DFT results

CdSiAs2 [P3m1], at 2 GPa
functional: CHGNet 0.3.0 (machine-learned potential)
atomic volume: 24.1 Å³/atom

cuprous oxide (Cu₂O) [Pn-3m], +0.8% (110) biaxial strain
functional: PBE
atomic volume: 13.4 Å³/atom
experiment: unstrained Cu2O (Pn-3m): volume = 12.97 Å³/atom (diffraction)

manganese (Mn) [Fmmm], external pressure of 5 GPa
functional: PBE
atomic volume: 11.0 Å³/atom
experiment: Mn (I-43m) at ambient pressure: volume = 12.21 Å³/atom (298 K, diffraction)

iron aluminate spinel, +2% uniaxial strain parallel to [110]
functional: PBE
atomic volume: 9.9 Å³/atom
experiment: unstrained FeAl2O4 (Fd-3m): volume = 9.69 Å³/atom (diffraction)

silicon (Si)
functional: PBE
atomic volume: 20.5 Å³/atom
experiment: volume = 20.02 Å³/atom (diffraction)

Na₃Au [Fm-3m]
functional: r2SCAN
atomic volume: 23.9 Å³/atom

6H-silicon carbide [P6₃mc], input structure: variant 2 in space group P63mc
functional: PBEsol
atomic volume: 10.5 Å³/atom
experiment: volume = 10.36 Å³/atom (6-layer polytype, diffraction)

SnSi₃O₈ [Cmmm], -1.6% uniaxial strain parallel to [001]
functional: rigid-ion Morse (force field)
atomic volume: 9.1 Å³/atom

InGa3Al2N6 [Cm], +2% uniaxial strain along [010]
functional: PET-OMAD-S+D3(BJ) (machine-learned potential)
atomic volume: 11.6 Å³/atom

lutetium niobate (LuNbO₄) [P-4m2], external pressure of 10 GPa
functional: PBE
atomic volume: 10.9 Å³/atom

Ga₃AlP₃As [Cm], -1.5% uniaxial strain parallel to [010]
functional: PBEsol
atomic volume: 20.6 Å³/atom

Cd₂Zn₃Se₄Te [Imm2], +1.5% (001) biaxial strain
functional: PET-OMAD-S+D3(BJ) (machine-learned potential)
atomic volume: 25.1 Å³/atom

BaSb2O6 [P-31m]
functional: r2SCAN
atomic volume: 15.8 Å³/atom
experiment: volume = 15.59 Å³/atom (294 K, diffraction)

Sn3Ge2SiN8 [Pm], -1% biaxial strain in the (001) plane
functional: r2SCAN
atomic volume: 14.0 Å³/atom

SiGe [C2/m]
functional: GFN1-xTB (tight binding)
atomic volume: 23.1 Å³/atom

TaTiS₂Se₂ [C2/m]
functional: LDA
atomic volume: 19.3 Å³/atom